First-principles data

compound; space group; system; method; remark; result; measured
TiFe₃Al₂; P4/mmm; -; r2SCAN meta-GGA; doubtful; formation energy per atom -0.22 eV/atom; -
FeNi; Pm3̄m; -; r2SCAN meta-GGA; -; "density of states within about 0.2 eV of the Fermi energy 1.257 states/eV per atom; average Fermi velocity 3.235 10⁵ m/s; degree of spin polarisation around E_F -78.12 %; maximum site-projected spin moment 3.046 μ_B"; Fe0.5Ni0.5 (alloy, Fm-3m): ordered moment 2.6 μB (for Fe, neutron diffraction and magnetometry)
CAsF₅N₂OSe₂; P2₁/c; -; rVV10; -; formation energy per atom -1.02 eV/atom; -
Sc₃Ir₂Ag₃; P6̄2m; -; MS-PBEl; -; formation energy per atom -0.52 eV/atom; -
Zr₄Co₃NiSi₄; I4̄2m; +1.5% biaxial strain in the (001) plane, other dimensions held; PBEsol+DMFT; -; calculated VBM–CBM gap 0.00 eV; -
TiZrTaSe₆; P3m1; -; BEEF-vdW; -; density of states within about 0.2 eV of the Fermi energy 0.410 states/eV per atom; -
Cu₂Cr₃TaS₈; R3̄m; spins 120° order; r2SCAN meta-GGA; -; "maximum site-projected spin moment 2.673 μ_B; magnetic energy difference ΔE vs. the FM-start calculation 20.58 meV per Cr atom"; -
PtNi₄; I4/m; +2.4% biaxial strain in the (001) plane; MACE-MPA-0 (machine-learned potential); -; "elastic strain energy 8.967 meV/atom; half-trace of the in-plane stress tensor (compression negative) 4.670 GPa"; -
double perovskite Cs₂NaYbCl₆; -; -2.4% biaxial strain in the (001) plane; r2SCAN meta-GGA; 4f levels left out; "elastic strain energy 6.862 meV/atom; half-trace of the in-plane stress tensor (compression negative) -1.484 GPa"; -
CdAl₈; I4/mmm; -; SG4; doubtful; density of states within about 0.2 eV of the Fermi energy 0.335 states/eV per atom; -
CsCl-type lithium chloride; -; -; HSE06@PBE; -; calculated direct gap E_g,dir 6.344 eV; LiCl (Fm-3m): optical gap 8.6 eV (lowest absorption peak)
YLu₂TaO₇; Cmcm; +2.25% biaxial strain in the (001) plane, other dimensions held; DFT (PBEsol); -; "hole effective mass m_h* harmonically averaged over directions 1.562 m0; elastic strain energy 14.28 meV/atom; half-trace of the in-plane stress tensor (compression negative) 7.996 GPa"; -
WPdSi; Pnma; -; DFT-LDA; doubtful: it includes the strain energy of another functional's geometry; formation energy per atom -0.27 eV/atom; -
AgNCO; R3m; on the lattice of NaNCO; HSE06 hybrid DFT; -; calculated VBM–CBM gap 3.17 eV; -
Pt4AuNi5; P4/mmm; no spin; optB86b-vdW; doubtful: it includes the strain energy of another functional's geometry; energy with respect to the ferromagnetically initialized state 21.89 meV per Ni atom; -
Co₂Pt; Cmcm; -2.4% uniaxial strain along [100]; DFT-LDA; -; mean atomic volume 11.7 Å3/atom; -
TaMo3S7Se; Cm; -; PBEsol+DMFT; -; "largest lasting magnetic moment of any d shell in the paramagnetic regime 0.118 μ_B; largest instantaneous d-shell moment m_inst 1.740 μ_B; quasi-particle mass in units of the bare band mass 1.049"; -
CoIn2; Fddd; at 7.5 GPa; DFT (PBEsol); -; mean atomic volume 16.6 Å3/atom; CoIn2 (Fddd) at ambient pressure: volume 18.46 Å³/atom (diffraction)
Sr₂CrNbO₆; C2/m; spins ferromagnetic; r2SCAN meta-GGA; -; calculated VBM–CBM gap 1.50 eV; Sr2CrNbO6 (Fm-3m): band gap 2.36 eV (diffuse reflectance)
Zr6FeBi2; P-62m; -; SevenNet-0 (machine-learned potential); -; mean atomic volume 22.4 Å3/atom; -
Nb₂Sn₃S₁₀; C2/m; -; PET-OMat-S+D3(BJ) (machine-learned potential); -; mean atomic volume 21.7 Å3/atom; -
B₃P₂As; Pmm2; -; DFT (PBEsol); without LO-TO splitting; highest phonon wavenumber at q = 0 (without LO–TO splitting) 793 1/cm; -
BaSrPdAg₃Ga₄; I2₁2₁2₁; -; DFT (PBEsol); -; mean atomic volume 21.5 Å3/atom; -
In₅AlP₄Sb₂; Cm; -; PET-OMAD-S (machine-learned potential); -; K_0 56 GPa; -